{"compound": "ordered In₀.₇₅Ga₀.₂₅P", "space_group": "R3̄m", "method": "hybrid DFT (HSE06)", "volume per atom [A^3/atom]": 19.6}
{"compound": "η-AuSn₄", "space_group": "Ccce", "method": "DFT (r2SCAN)", "volume per atom [A^3/atom]": 25.5, "expt.": "AuSn4 (Aea2): volume = 24.84 Å³/atom (diffraction)"}
{"compound": "HfFeIrIn", "space_group": "F-43m", "system": "-1.2% biaxial strain in the (110) plane", "method": "PET-MAD-S 1.6 (machine-learned potential)", "volume per atom [A^3/atom]": 15.7}
{"compound": "SnGe7C4", "space_group": "P3m1", "system": "+1% uniaxial strain along [11-20]", "method": "DFT (r2SCAN)", "volume per atom [A^3/atom]": 16.0}
{"compound": "Cs₃Br₂I", "space_group": "P3̄m1", "method": "WC", "volume per atom [A^3/atom]": 49.9}
{"compound": "Ta₂Au", "space_group": "P4/nmm", "method": "MACE-MPA-0 (machine-learned potential)", "volume per atom [A^3/atom]": 17.8}
{"compound": "Zn₆TiO₈", "space_group": "Fm3̄m", "method": "SevenNet-l3i5 (machine-learned potential)", "volume per atom [A^3/atom]": 10.8}
{"compound": "SrHfO₃", "space_group": "Cmcm", "method": "DFT (PBEsol)", "volume per atom [A^3/atom]": 13.5}
{"compound": "Hg₃S₂Te", "space_group": "P3m1", "method": "DFT (PBEsol)", "volume per atom [A^3/atom]": 28.2}
{"compound": "Rb₂SnZn₂Te₄", "space_group": "C2/m", "method": "hybrid DFT (HSE06)", "volume per atom [A^3/atom]": 34.8}
{"compound": "LiTl₄Br₃I₂", "space_group": "C2/m", "method": "PET-MAD-S 1.6 (machine-learned potential)", "volume per atom [A^3/atom]": 36.7}
{"compound": "Sc₂Ru₃Sn", "space_group": "Cmmm", "method": "r²SCAN+SOC", "volume per atom [A^3/atom]": 16.3}